compound & symmetry & system & experiment & functional & remark & result \\
\hline
trigonal Mg$_2$O$_3$Zn & No. 156 & P3m1 atomic arrangement with 33% mixed pairs & - & MACE-MPA-0 (machine-learned potential) & - & relative energy taking the P3m1 atomic ordering with 17% unlike-species pairs as zero -2.593 meV atom⁻¹ \\
orthorhombic ordered Ge$_{0.25}$Si$_{0.75}$ & No. 26 & sheared by +4.5% between the [001] and [100] axes & - & MS2 & - & strain energy E$_s$ 6.849 meV atom⁻¹; shearing stress 2.370 GPa \\
Pt8In2Te & P4/mmm & - & - & PBE & - & mean density of states in a window of roughly ±0.4 eV centred on E$_F$ 0.378 states/eV per atom \\
monoclinic ordered Zr$_{0.5}$Ti$_{0.5}$Cl$_4$ & No. 3 & - & - & PBE+D3(BJ) & doubtful & m$_h$* (harmonic average over directions) 1.993 m0 \\
orthorhombic KP$_3$Sn$_3$ & No. 62 & - & - & PBE & - & calculated minimum direct band gap 1.126 eV \\
ScInAlN3 & I4mm & - & - & PET-MAD-S 1.6+D3(BJ) (machine-learned potential) & - & lowest zone-center optical phonon frequency (negative if imaginary) -145.2 cm^-1 \\
tetragonal ClFLi$_2$ & No. 123 & - & - & PET-MAD-S 1.6 (machine-learned potential) & - & bulk modulus K 43 GPa \\
monoclinic InN$_6$Sc$_4$Y & No. 5 & - & - & PBE & - & lowest zone-center optical phonon frequency (negative if imaginary) 129.7 cm^-1 \\
KNaCo4Se4 & C2/m & +1.5% biaxial strain in the (001) plane & - & PBE & - & maximum distance from Co to its first-shell neighbors 2.366 Å; perpendicular strain ε$_⊥$ along the (001) normal -1.012 % \\
YSc4AlN6 & Pm & - & - & LDA & doubtful: the gap is so narrow that the bands may be crossed or inverted & calculated minimum direct band gap 0.074 eV \\
L12 Ag$_3$Mg & No. 221 & +1.5% (001) biaxial strain & - & optB88-vdW & - & lowest zone-center optical phonon frequency (negative if imaginary) 96.59 cm^-1 \\
trigonal BiLaLu$_2$O$_6$ & No. 164 & - & - & r2SCAN & - & mean atomic volume 15.9 Å³ per atom \\
trigonal ordered Sn$_{0.25}$Si$_{0.75}$C & No. 156 & +3% biaxial strain in (0001), no Poisson relaxation & - & PBEsol & - & static ε$_r$ 11.9 \\
Mg4ZrSnO8 & F-43m & - & - & HSEsol & - & calculated energy gap 4.22 eV \\
GeTa2C2Sn & P3m1 & +1% biaxial strain in the (0001) plane & - & LDA & - & mean atomic volume 16.6 Å³ per atom \\
Hg3PO4Cl & P213 & - & volume 15.83 Å³/atom (diffraction) & PBE & - & mean atomic volume 15.9 Å³ per atom \\
orthorhombic Ir$_3$RuSi$_8$ & No. 65 & - & - & PBEsol & - & calculated energy gap 0.00 eV \\
Zn2In2O5 & P63/mmc & +3% biaxial strain in the (0001) plane & - & PBEsol+D3 & - & mean atomic volume 13.3 Å³ per atom \\
Hf3ZrO8 & P-4m2 & +1% biaxial strain in the (100) plane & - & HSE06@PBE & - & calculated energy gap 6.41 eV \\
FeI3O9 & P63 & +1.6% uniaxial strain along [0001] & - & SevenNet-0 (machine-learned potential) & not the ground state & strain energy E$_s$ 0.286 meV atom⁻¹; uniaxial tensile stress (negative in compression) 0.338 GPa \\
monoclinic ordered PdNiSn$_{0.5}$Si$_{1.5}$ & No. 6 & - & - & PBEsol & - & calculated energy gap 0.00 eV \\
monoclinic Ge$_2$PdPt$_3$Si$_2$ & No. 6 & - & - & LDA & - & mean density of states in a window of roughly ±0.2 eV centred on E$_F$ 0.248 states/eV per atom \\
rhombohedral Bi$_8$Te$_9$ & No. 166 & +1.5% (0001) biaxial strain & - & PET-MAD-S 1.6+D3(BJ) (machine-learned potential) & - & strain energy E$_s$ 2.180 meV atom⁻¹; ⟨σ$_∥$⟩ (tension positive) 0.658 GPa \\
BiSbSe2Te & C2/m & -3% uniaxial strain along [001], other dimensions held & - & PBE+D3(BJ) & - & average nearest-neighbor distance 2.867 Å; shortest Te nearest-neighbour distance 3.142 Å; maximum distance from Te to its first-shell neighbors 3.177 Å \\
ferroelectric orthorhombic hafnium oxide & - & - & HfO2 (phase not stated): band gap 6.0 eV (gate dielectric) & PBE0@PBE & - & calculated energy gap 7.03 eV \\
tetragonal AlGa$_2$P$_3$ & No. 119 & constrained to the Ga$_2$AlAs$_3$ lattice & - & PBEsol & - & bulk modulus K 48 GPa \\
tetragonal AlLi$_3$ & No. 139 & - & - & PET-MAD-S 1.6 (machine-learned potential) & - & mean atomic volume 17.0 Å³ per atom \\
hexagonal Mo$_3$PtS$_8$ & No. 187 & - & - & PBEsol & - & mean density of states in a window of roughly ±0.4 eV centred on E$_F$ 0.250 states/eV per atom \\
CuO & P42/mmc & - & - & PBEsol & - & lowest zone-center optical phonon frequency (negative if imaginary) 175.7 cm^-1 \\
HfZr2NbSe8 & Pmm2 & - & - & PBEsol & - & density ρ 6.654 g/cc; average nearest-neighbor distance 2.649 Å; a 4.545 Å; b-axis length 4.546 Å; cell parameter along the c axis 13.11 Å; first-shell ⟨d⟩ at the Se site 2.909 Å \\
rhombohedral Ga$_4$PbSi & No. 160 & -2% strain applied along the [0001] axis & - & PBEsol & - & mean transverse strain ε$_{trans}$ 0.812 % \\
Ta7NbC2N2 & Pm & -2.4% biaxial strain in the (010) plane & - & r2SCAN & - & maximum distance from C to its first-shell neighbors 2.181 Å; perpendicular strain ε$_⊥$ along the (010) normal 1.833 % \\